Simulation summary

Formula, Symmetry, Case, Method, Remark, Result, experimental value
GaTaO4, Cmc21, -, DFT (PBE), -, average volume per atom 13.0 Å^3/atom, -
GaAl2As3, P-3m1, -, DFT (PBE), -, average volume per atom 19.0 Å^3/atom, -
Hf3Si3N8, R-3m, -, PET-MAD-S 1.6 (machine-learned potential), -, K_0 254 GPa, -
Tb2BiO2, I4/mmm, +1.5% biaxial strain parallel to (100), DFT (PBE), -, cell length c 13.86 Å; calculated density 8.664 g/cm^3; average nearest-neighbor distance 2.528 Å; shortest bond length from O to its first coordination sphere 2.250 Å; maximum first-shell bond length around oxygen 2.273 Å; ε_⊥ (normal to the (100) plane) -1.063 %, "unstrained Tb2BiO2 (I4/mmm): c = 13.326 Å (pristine, no excess oxygen)"
tetragonal zirconia, -, -2% biaxial strain parallel to (001), MACE-MPA-0 (machine-learned potential), -, E_strain 15.01 meV per atom; average of the two in-plane principal stresses (tension taken as positive) -10.45 GPa, -
BaTiO3 (barium titanate), Pm-3m, same cell size and shape as SrTiO3, PET-MAD-S 1.6+D3(BJ) (machine-learned potential), -, Hill-averaged shear modulus G_H 142.8 GPa; Young's modulus (Voigt–Reuss–Hill average) 354.7 GPa; c11 412.4 GPa; c12 137.7 GPa; c44 146.5 GPa, "unstrained BaTiO3 (P4mm): shear modulus = 38 GPa (ceramic, 298 K, about 99% dense, ultrasonic); unstrained BaTiO3 (cubic, Pm-3m): Young's modulus = 120 GPa (ceramic, above Tc), C11 = 214 GPa, C12 = 140 GPa, C44 = 119 GPa"
MgZn3S3Se, R3m, "uniaxial strain ∥ [1-100]: +1.5%, transverse dimensions constant", mBJ, -, average electron effective mass 0.27 m_0, -
ScInN2, R-3m, -, DFT (PBEsol), -, average volume per atom 11.8 Å^3/atom, -
InAl2GaP3Sb, P1, -, SevenNet-l3i5 (machine-learned potential), -, Hill-averaged shear modulus G_H 33.57 GPa; Young's modulus (Voigt–Reuss–Hill average) 85.21 GPa; Voigt-Reuss-Hill Poisson ratio ν_VRH 0.269; empirically estimated Vickers hardness 5.069 GPa; longitudinal wave speed c_L in a polycrystal 5.248 km/s; transverse elastic wave velocity in the polycrystal 2.950 km/s, -
Al3GaAs4, P-43m, "+4.5% equibiaxial strain in (111), other strain components zero", DFT (PBEsol), doubtful: it includes the strain energy of another functional's geometry, E_strain 60.11 meV per atom, -
KI (potassium iodide), Fm-3m, -1% [110] uniaxial strain, HSE06@PBE, -, computed energy gap 4.89 eV, "unstrained KI (rock salt, Fm-3m): band gap = 6.34 eV (mostly low-temperature values)"
BaHBr (barium hydride bromide), P4/nmm, -, DFT (PBE), -, calculated density 4.682 g/cm^3; average nearest-neighbor distance 2.933 Å; unit cell dimension a 4.559 Å; cell length c 7.449 Å; mean bond length between the H site and its 4 nearest neighbours 2.694 Å, "density = 4.69 g/cm³ (PbFCl type), a = 4.555, c = 7.403 Å (PbFCl type)"
NbWCN, Pmm2, -, DFT (PBEsol), -, unit cell dimension a 2.839 Å; b-axis length 2.920 Å; cell length c 5.076 Å; calculated density 11.95 g/cm^3; average nearest-neighbor distance 2.180 Å; shortest bond length from N to its first coordination sphere 2.197 Å, -
LaNi2Ge2, I4/mmm, -, DFT (PBEsol), -, N(E) within ~0.2 eV of E_F 0.783 states/eV per atom, -
CdMgTe2, P3m1, -, r²SCAN+D3(BJ), doubtful: it includes the strain energy of another functional's geometry, formation enthalpy -0.77 eV atom⁻¹, -
FeNi, R-3m, same cell size and shape as FePd, DFT (PBE), -, N(E) within ~0.2 eV of E_F 1.350 states/eV per atom; avg. Fermi velocity v_F 2.703 10⁵ m/s; spin polarization ratio near the Fermi energy -74.22 %; highest spin moment of any atom 2.870 μB, "unstrained Fe0.5Ni0.5 (alloy, Fm-3m): ordered moment = 2.6 μB (for Fe, neutron diffraction and magnetometry)"
α-strontium manganite, P6_3/mmc, -, DFT (PBEsol), not the ground state, average volume per atom 11.5 Å^3/atom, volume = 11.64 Å³/atom (diffraction)
Y2BiSbO7, Imma, -, MACE-MPA-0 (machine-learned potential), -, K_0 142 GPa, -
cubic diamond (carbon), -, -1.5% [110] uniaxial strain, SevenNet-0 (machine-learned potential), -, E_strain 2.843 meV per atom; axial stress under uniaxial loading (tensile positive) -10.81 GPa, -
KAsO2, Pbcm, -1% biaxial strain in the (100) plane, DFT (PBEsol), -, low-frequency dielectric constant 7.2, -
cubic SrTiO3, Pm-3m, -0.75% biaxial strain in the (111) plane, DFT (PBEsol), -, average volume per atom 11.7 Å^3/atom, unstrained SrTiO3 (Pm-3m): volume = 11.91 Å³/atom (diffraction)
PbSnSeTe, R3m, -2.4% biaxial strain parallel to (0001), DFT (LDA), -, frequency of the lowest Γ-point optical mode (negative values denote imaginary frequencies) 54.01 cm^-1, -
In2AlNP2, P3m1, 4.5 GPa, DFT (LDA), -, N(E) within ~0.2 eV of E_F 0.092 states/eV per atom, -
InGaAsSb, P3m1, -, SevenNet-l3i5 (machine-learned potential), -, average volume per atom 30.1 Å^3/atom, -
2H-aluminum nitride, -, -0.5% biaxial strain parallel to (10-10), DFT (PBE), -, "frequency of the lowest Γ-point optical mode (negative values denote imaginary frequencies) 236.9 cm^-1; relative permittivity ε_r (electronic contribution, averaged over directions) 4.528", unstrained AlN (P63mc): electronic permittivity = 4.6
Nb2SnMoS8, -, "sheet, +3.2% uniaxial strain along a shortest lattice vector, other dimensions held", DFT (PBEsol), -, WF 6.04 eV, -
CaPb2, P63/mmc, -2% biaxial strain in the (0001) plane, PET-OMat-S (machine-learned potential), -, average volume per atom 31.9 Å^3/atom, -
Pt4CoAl3, P3m1, -, PET-OMat-S (machine-learned potential), -, Hill-averaged shear modulus G_H 52.15 GPa; Young's modulus (Voigt–Reuss–Hill average) 142.0 GPa; c11 213.4 GPa; c12 130.6 GPa; c13 138.1 GPa; c33 323.3 GPa, -
InAlNSb, R3m, -, SevenNet-0 (machine-learned potential), -, c11 65.31 GPa; c12 50.53 GPa; c13 42.79 GPa; c33 70.43 GPa; c44 -36.17 GPa, -
Na2AuP, Cmcm, +1% uniaxial strain along [001], DFT (PBE), -, E_strain 0.100 meV per atom; axial stress under uniaxial loading (tensile positive) 0.243 GPa, -
AuScSe2, P3m1, -, PET-MAD-S 1.6 (machine-learned potential), -, frequency of the lowest Γ-point optical mode (negative values denote imaginary frequencies) 71.85 cm^-1, -
ScCoO3, P6_3/mmc, 3 GPa, PET-OMat-S (machine-learned potential), -, ΔH relative to P4mm -241.7 meV per atom, -